First-principles data

| crystal | space group | system | measured | method | remark | result |
|---|---|---|---|---|---|---|
| rock-salt CaO | Fm-3m | - | highest zone-centre phonon 295 cm⁻¹ (infrared dielectric response) | r2SCAN+D3(BJ) | without LO-TO splitting | ω_max(Γ) 293 cm-1 |
| Y2SbO2 | I4/mmm | - | - | GGA-PBEsol | - | lowest zone-center optical phonon frequency (negative if imaginary) 72.05 cm-1 |
| Cu2Ga2STe3 | C2 | - | - | N12 | - | calculated band gap 0.62 eV |
| Al2BP2As | I-4m2 | -2.4% biaxial strain in the (001) plane, other dimensions held | - | DSH | - | calculated min. direct gap 1.617 eV |
| hexagonal FeGe | - | (10-10) biaxial strain, ε = -1.5% | unstrained FeGe (P213): volume 12.89 Å³/atom (diffraction) | MACE-MPA-0 (machine-learned potential) | - | average volume per atom 13.9 Å³/atom |
| ErKTe2 | R-3m | - | - | r²SCAN | doubtful: the cell isn't fully relaxed | largest on-site spin moment 2.876 μ_B |
| delafossite CoPdO2 | R-3m | shear strain of +1.2% between the [11-20] and [1-100] directions | unstrained CoPdO2 (R-3m): band gap 0 eV (a metal, no gap) | HSE | - | calculated band gap 0.00 eV |
| AlCu2Sr | P63/mmc | - | - | r²SCAN | - | density of electronic states g(E) within roughly 0.2 eV on either side of the Fermi level 0.434 states/eV per atom |